Calculated properties

crystal, symmetry, system, method, result, expt.
C14 Laves phase TiFe₂, -, (0001) plane strained biaxially by -3%, AM05, net magnetic moment 0.30 μB per atom, -
Hf₃NbO₈, "P4̄m2, No. 115", P = 6 GPa, r²SCAN, theoretical band gap 0.00 eV, -
PtCuAl₄, "P4/mmm, No. 123", -, EAM (force field), lowest optical phonon at the zone centre (negative if imaginary) -83.93 cm⁻¹, -
RbMgBi, "P4/nmm, No. 129", -, r²SCAN, density 4.901 g/cm³; mean distance to the nearest neighbour 3.262 Å; lattice constant a 4.976 Å; lattice constant c 8.723 Å; mean distance from the Rb site to its 9 nearest neighbours 3.869 Å, -
WZ InP, -, -, GGA-PBEsol, shear modulus (Hill average) 31.95 GPa; Young's modulus (Hill average) 82.63 GPa; elastic constant C11 112.9 GPa; elastic constant C12 49.00 GPa; elastic constant C13 36.45 GPa, "InP (F-43m): shear modulus = 34 GPa; InP (zincblende, F-43m): Young's modulus = 92 GPa (single crystal, 300 K, any direction within (111) plane, derived from measured elastic constants, ultrasound velocity)"
Co3NiSi8, Pm-3m, -, PET-MAD-S 1.6 (machine-learned potential), volume 12.5 Å³ per atom, -
delta-LiV₂O₅, "Cmcm, No. 63", -, r²SCAN, density of states within about 0.4 eV of the Fermi level 0.243 states/eV per atom, -
rock-salt LaSe, "Fm3̄m, No. 225", -, PET-OMat-S (machine-learned potential), volume 28.4 Å³ per atom, volume = 27.82 Å³/atom (diffraction)